the study of adsorption in HSE06+D4 (starting from r2SCAN+rVV10's structures) gives the (110) surface plane of orthorhombic Ca₅Al₂Sb₆ in Pbam (slab: large) an adsorption energy of hydrogen from HSE06 with the D4 dispersion correction of -0.52 eV. r2SCAN+rVV10 gives Cd3TeS2 in Fdd2 a bulk modulus B of 55 GPa. r2SCAN+rVV10 predicts that tetragonal CdBeTe₂ in I4̄2d has an elastic shear modulus of 24 GPa and an E-modulus of 63 GPa. r2SCAN meta-GGA gives the (101) surface plane of chalcopyrite BeSnP₂ an E_surf of 0.97 J/m^2. r2SCAN meta-GGA predicts that hexagonal YMnCo₃B in P6/mmm has a crystal density of 7.09 g cm⁻³, a signed distance to the hull of all other phases (positive above) of 57 meV/atom, an E_coh of 4.88 eV/atom and a total density of states (TDOS) at E_F of 0.61 per eV per atom. r2SCAN+rVV10 predicts that Aurivillius-phase SBT in Cmc2₁ has an electron density-of-states effective mass of 1.14 m0, a hole DOS mass of 6.64 m0, a minimum energy separation to the next conduction band for states near the CBM of 0.07 eV, a lightest principal electron mass of 0.35 m0, a splitting between the spin-up and spin-down conduction band minima of 0.00 eV and a vertical energy gap from the conduction band edge to the next band up of 0.08 eV. HSEsol predicts that triclinic Ti₄V₇MoO₂₈ in P1 has a ΔE_f of -2.64 eV/atom. r2SCAN+rVV10 predicts that the (100) surface plane of orthorhombic Ba₂Si₅N₈ in Pmn2₁ has an ionization potential of 5.10 eV. r2SCAN meta-GGA predicts that monoclinic Y₂Ru₂Si₂C in C2/m has a ΔE_f of -0.85 eV/atom. r2SCAN+rVV10 predicts that RbAuSe in Cmcm has a calculated energy band gap of 2.10 eV. r2SCAN meta-GGA gives C15 TaBe₂ (NM calculation) a crystal density of 9.59 g cm⁻³, an E_coh of 5.40 eV/atom and a total density of states (TDOS) at E_F of 0.412 per eV per atom. As measured, TaBe2 (Fd-3m) has a density of 9.577 g/cm³ (X-ray density). HSE06 hybrid DFT gives In3SbS6 in P21/m a calculated min. direct gap of 2.31 eV and a calculated fundamental gap including spin–orbit effects of 2.23 eV. r2SCAN+rVV10 gives the (100) surface of Rb2InGe4As7 in Pmn21 an ionization potential of 3.67 eV. r2SCAN meta-GGA gives cubic Ta₂NbRe in Fm3̄m a volume per atom of 16.9 Å³/atom. r2SCAN+rVV10 gives La5RuSn2 in Pbam a crystal density of 6.84 g cm⁻³, a signed distance to the hull of all other phases (positive above) of -34 meV/atom, an E_coh of 5.06 eV/atom and a total density of states (TDOS) at E_F of 0.86 per eV per atom. HSE06 hybrid DFT gives tetragonal Ba₂AgScO₄ in P4/mmm a calculated min. direct gap of 3.30 eV and a calculated fundamental gap including spin–orbit effects of 3.11 eV. r2SCAN meta-GGA predicts that orthorhombic La₃InTe₆ in Cmc2₁ has a ΔE_f of -1.51 eV/atom. r2SCAN meta-GGA predicts that orthorhombic CsAg₂In in Pmmn has a bulk modulus B of 21 GPa. r2SCAN meta-GGA gives tetragonal Sr₂LaPt in P4/nmm an elastic shear modulus of 14 GPa and an E-modulus of 35 GPa. r2SCAN meta-GGA gives hexagonal Y₃Sc₂Sb₃ in P6₃/mcm a volume per atom of 25.6 Å³/atom. r2SCAN meta-GGA gives CaAgAsO4 in Cmcm a bulk modulus B of 96 GPa. DFT (PBEsol) gives monoclinic Ni₇Cu₃ in C2/m a crystal density of 9.41 g cm⁻³, a signed distance to the hull of all other phases (positive above) of 38 meV/atom and a total density of states (TDOS) at E_F of 1.16 per eV per atom. r2SCAN+rVV10 predicts that tetragonal TiPt₂Cu in P4/mmm has a crystal density of 14.68 g cm⁻³, a signed distance to the hull of all other phases (positive above) of 143 meV/atom, an E_coh of 6.00 eV/atom and a total density of states (TDOS) at E_F of 0.91 per eV per atom. an optimally tuned hybrid with spin-orbit coupling predicts that orthorhombic BiInS₃ in Cmc2₁ has a calculated energy band gap of 1.76 eV. When BiInS3 (Pnma) is measured, the band gap is 1.3 eV (film, 500 nm, optical absorption).